crystal	symmetry	system	method	remark	result	experimental value
BaHfWO6	P312, trigonal	-	PBE0	-	computed electronic band gap 5.68 eV	-
Ba2InPuO6	Fm-3m, cubic	-	DFT-r2SCAN	-	energy release (−ΔE) on reactive uptake of CO2 2.01 eV per molecule; CO2 mass uptake (step 1) 9.0 %	-
FeCr3O4(OH)4	Cm	-	DFT-r2SCAN	-	net magnetic moment μ 0.25 μB per atom	-
NiMn2(BO3)2	Pnn2, orthorhombic	-	r2SCAN+U	-	computed direct band gap 2.86 eV	-
KInSe2	I-42d, tetragonal	-	r2SCAN+rVV10	-	net magnetic moment μ 0.00 μB per atom	-
MnClF2	P4/mmm, tetragonal	-	r2SCAN+rVV10	-	volumetric mass density 3.13 g cm⁻³; energy relative to competing phases 57 meV atom⁻¹; atomization energy per atom 3.96 eV atom⁻¹; N(EF) 0.14 per eV per atom	-
Ca2ScFe2Si3	Cmcm, orthorhombic	double counting: fixed, kelvin: 600	PBEsol+DMFT at 600 K with a fixed double counting, paramagnetic	-	DMFT bandgap Eg in the PM phase 0.0 eV; effective mass enhancement from dynamical mean-field theory 1.7; DMFT-calculated electronic heat capacity coefficient per f.u. 35.5 mJ/(mol K²); max. long-lived local moment mz (DMFT, PM phase) 0.9 μB; highest DMFT-calculated instantaneous local moment along the quantization axis 1.94 μB	-
K2Pt3S4	Fmmm, orthorhombic	-	DFT-HSE06	-	computed electronic band gap 2.31 eV	-
FeGaSb2O8	Pmmm, orthorhombic	-	r2SCAN+U	-	volume 10.9 Å3/atom	-
LiTaN2	Pnma, orthorhombic	-	DFT-r2SCAN	-	net magnetic moment μ 0.00 μB per atom	-
SiTeS	I2_12_12_1, orthorhombic	-	DFT-r2SCAN	-	volumetric mass density 3.62 g cm⁻³; energy relative to competing phases 50 meV atom⁻¹; atomization energy per atom 3.68 eV atom⁻¹	-
BiAlTeO6	P312, trigonal	-	DD-r2SCANH with spin-orbit coupling	-	computed electronic band gap 4.01 eV	-
CrTi3N4	Pm-3m, cubic	-	DFT-r2SCAN	-	volumetric mass density 5.59 g cm⁻³; energy relative to competing phases 20 meV atom⁻¹; atomization energy per atom 6.24 eV atom⁻¹; N(EF) 0.38 per eV per atom	-
Sc2TiAlC4	Immm, orthorhombic	-	DFT-r2SCAN	-	volume 11.0 Å3/atom	-
CsYSe2	P63/mmc	-	DFT-PBE	-	heat of formation -1.75 eV atom⁻¹	-
lithium magnesium borate (LiMgBO3)	P-1, triclinic	-	DFT-HSE06	-	volume 9.5 Å3/atom	-
Ca3AsCl3	Pm-3m, cubic	-	r2SCAN+rVV10	-	volumetric mass density 2.68 g cm⁻³; energy relative to competing phases -26 meV atom⁻¹; atomization energy per atom 4.31 eV atom⁻¹	-
RhTe3	Pnnm, orthorhombic	-	r2SCAN+rVV10	-	computed electronic band gap 0.00 eV	-
NaCdAs	P4/nmm, tetragonal	-	DFT-PBE	-	volume 24.3 Å3/atom	NaCdAs (Pnma): volume 22.71 Å³/atom (diffraction)
RaCd2As2	I4/mmm, tetragonal	-	HSEsol	-	computed electronic band gap 0.48 eV	-
Pd6Al2B	P-62m, hexagonal	-	DFT-r2SCAN	-	G 56.6 GPa; Young's modulus of elasticity 154 GPa	-
Yb6Ni3Al7O24	I-43d	-	DFT-r2SCAN	the magnetic order is undecided	net magnetic moment μ 0.12 μB per atom	-
RbAuBr3Cl	Pc, monoclinic	-	r2SCAN+rVV10	-	heat of formation -0.94 eV atom⁻¹	-
Be2BPN4	Pc, monoclinic	-	DFT-r2SCAN	-	volume 7.2 Å3/atom	-
beta-selenium monobromide	-	-	r2SCAN+D4	-	volume 32.6 Å3/atom	volume 32.36 Å³/atom (diffraction)
NbRh	P4/mmm, tetragonal	-	DFT-r2SCAN	-	bulk modulus B0 237 GPa	-
CsRbKSb	F-43m, cubic	-	r2SCAN+rVV10	-	G 10 GPa; Young's modulus of elasticity 24 GPa	-
SrZr2SnS6	P2_1/m, monoclinic	-	DFT-r2SCAN	-	volumetric mass density 4.03 g cm⁻³; energy relative to competing phases 29 meV atom⁻¹; atomization energy per atom 5.08 eV atom⁻¹	-
LaCoH6	R-3m	-	DFT-r2SCAN	-	volume 8.4 Å3/atom	-
Al3CrO6	R32, rhombohedral	-	r2SCAN+U	-	volumetric mass density 4.32 g cm⁻³; energy relative to competing phases 13 meV atom⁻¹	-
half-Heusler MnIrSb	F-43m	-	DFT-r2SCAN	-	G 47 GPa; Young's modulus of elasticity 127 GPa	-
Th2CoSi3	P6/mmm, hexagonal	-	DFT-r2SCAN	-	volume 19.8 Å3/atom	-